{"compound": "Nb₃RuCN₂", "space_group": "I4mm", "system": "P = 2 GPa", "method": "r²SCAN", "volume [Å³/atom]": 11.7}
{"compound": "SnO", "space_group": "Cmc2₁", "system": "P = 6 GPa", "method": "MACE-MPA-0+D3(BJ) (machine-learned potential)", "volume [Å³/atom]": 15.5, "experiment": "SnO (Cmc21) at ambient pressure: volume = 19.88 Å³/atom (diffraction)"}
{"compound": "Mo2SSeTe2", "space_group": "Cm", "method": "rVV10", "volume [Å³/atom]": 23.2}
{"compound": "Ti₃Co₃Ge₂Si", "space_group": "P6̄", "system": "P = 4 GPa", "method": "PET-OMAD-S (machine-learned potential)", "volume [Å³/atom]": 12.7}
{"compound": "brookite TiO₂", "space_group": "Pbca", "system": "under biaxial strain of +0.8% in the (010) plane", "method": "MACE-MPA-0+D3(BJ) (machine-learned potential)", "volume [Å³/atom]": 10.9, "experiment": "unstrained TiO2 (Pbca): volume = 10.72 Å³/atom (diffraction)"}
{"compound": "rosiaite-type NiSb2O6", "space_group": "P-31m", "method": "LDA", "volume [Å³/atom]": 11.1}
{"compound": "NbWO₅", "space_group": "I4mm", "method": "r²SCAN", "volume [Å³/atom]": 18.4}
{"compound": "Hf3ZrS5Se3", "space_group": "Cm", "system": "+0.5% biaxial strain in the (100) plane", "method": "PBE+D3(BJ)", "volume [Å³/atom]": 23.0}
{"compound": "tetragonal Ruddlesden-Popper Sr₃Hf₂O₇", "system": "under biaxial strain of +1.6% in the (001) plane", "method": "MACE-MPA-0+D3(BJ) (machine-learned potential)", "volume [Å³/atom]": 15.0}
{"compound": "W₂MoGeSi₅", "space_group": "Fmm2", "system": "under biaxial strain of +0.8% in the (001) plane", "method": "LDA", "volume [Å³/atom]": 13.6}
{"compound": "CsBaI₃", "space_group": "Pnma", "system": "-2.25% [001] uniaxial strain", "method": "r²SCAN", "volume [Å³/atom]": 50.3}
{"compound": "HfZrWC", "space_group": "P6̄m2", "method": "PET-OMat-S (machine-learned potential)", "volume [Å³/atom]": 16.5}
{"compound": "WN", "space_group": "P6₃mc", "system": "under biaxial strain of -1.2% in the (101̄0) plane", "method": "PET-OMat-S (machine-learned potential)", "volume [Å³/atom]": 11.8, "experiment": "unstrained WN (P-6m2): volume = 10.23 Å³/atom (diffraction)"}
{"compound": "Ba₃Ti₂SnO₉", "space_group": "Cmmm", "system": "under biaxial strain of +0.75% in the (010) plane", "method": "SevenNet-0 (machine-learned potential)", "volume [Å³/atom]": 13.8}
{"compound": "InAl₄As₄Sb", "space_group": "Imm2", "system": "+2.4% [100] uniaxial strain", "method": "LDA", "volume [Å³/atom]": 24.9}
{"compound": "Nd₂NiO₄", "space_group": "I4/mmm", "system": "under biaxial strain of +1% in the (110) plane", "method": "GGA-PBEsol", "volume [Å³/atom]": 12.6, "experiment": "unstrained Nd2NiO4 (I4/mmm): volume = 12.96 Å³/atom (diffraction)"}
{"compound": "Ca₂Zn₃O₅", "space_group": "Immm", "system": "P = 8 GPa", "method": "GGA-PBE", "volume [Å³/atom]": 11.6}
{"compound": "NiS", "space_group": "Fm3̄m", "method": "MACE-MPA-0 (machine-learned potential)", "volume [Å³/atom]": 13.3, "experiment": "NiS (R3m): volume = 13.96 Å³/atom (diffraction)"}
{"compound": "La2CuVO6", "space_group": "P4/mmm", "method": "PET-OMat-S (machine-learned potential)", "volume [Å³/atom]": 12.1}
{"compound": "NaNbSeS", "space_group": "P6̄m2", "system": "-1.5% [0001] uniaxial strain", "method": "MACE-MPA-0 (machine-learned potential)", "volume [Å³/atom]": 19.4}
{"compound": "Bi₂SbS₃", "space_group": "P3̄m1", "system": "P = 2 GPa", "method": "LDA", "volume [Å³/atom]": 22.3}
{"compound": "CoCu", "space_group": "P-6m2", "method": "GGA-PBEsol", "volume [Å³/atom]": 11.0}
{"compound": "CoNi₄Si₁₀", "space_group": "I4/mmm", "system": "-2% [100] uniaxial strain", "method": "GGA-PBEsol", "volume [Å³/atom]": 12.8}
{"compound": "face-centered cubic Ir", "method": "GFN1-xTB (tight binding)", "volume [Å³/atom]": 15.2, "experiment": "volume = 14.15 Å³/atom (diffraction)"}
{"compound": "VNbC₂", "space_group": "P4/mmm", "method": "GGA-PBEsol", "volume [Å³/atom]": 10.0}
{"compound": "rock-salt CaTe", "space_group": "Fm-3m", "method": "GGA-PBEsol", "volume [Å³/atom]": 31.1, "experiment": "volume = 31.93 Å³/atom (diffraction)"}
{"compound": "Ta₃Ga₂", "space_group": "P4/mbm", "method": "PET-OMat-S (machine-learned potential)", "volume [Å³/atom]": 16.7}
{"compound": "ordered In₀.₇₅Ga₀.₂₅Te", "space_group": "P3m1", "system": "under biaxial strain of -1% in the (0001) plane", "method": "LDA", "volume [Å³/atom]": 32.7}
{"compound": "Au₃In₂Ag", "space_group": "C2/m", "system": "P = 2 GPa", "method": "rev-vdW-DF2", "volume [Å³/atom]": 19.5}
{"compound": "KLaZr₂O₆", "space_group": "Pmm2", "method": "SevenNet-l3i5 (machine-learned potential)", "volume [Å³/atom]": 14.8}
{"compound": "Pb2SbVO6", "space_group": "Amm2", "system": "-1% uniaxial strain along [010]", "method": "GGA-PBEsol", "volume [Å³/atom]": 12.8}
{"compound": "Zn₄SSe₂Te", "space_group": "C2/m", "method": "PET-OMAD-S (machine-learned potential)", "volume [Å³/atom]": 19.0}